Within TPSS, Ge8S3Se5 (C2/m) is found to have a calculated band gap Eg of 0.00 eV.
Within LDA+SOC, Si2CGe (No. 156) is found to have a calculated band gap Eg of 0.00 eV.
Within DFT-PBEsol, TaV4N5 (R-3m) (at 8 GPa) is found to have a calculated band gap Eg of 0.00 eV.
Within GW (G₀W₀@PBEsol), Ga2PAs (Pmn21) (+2% biaxial strain in the (001) plane) is found to have a calculated band gap Eg of 1.54 eV. As measured, unstrained Ga2PAs (alloy, F-43m) has a band gap of 2.0 eV (300 K).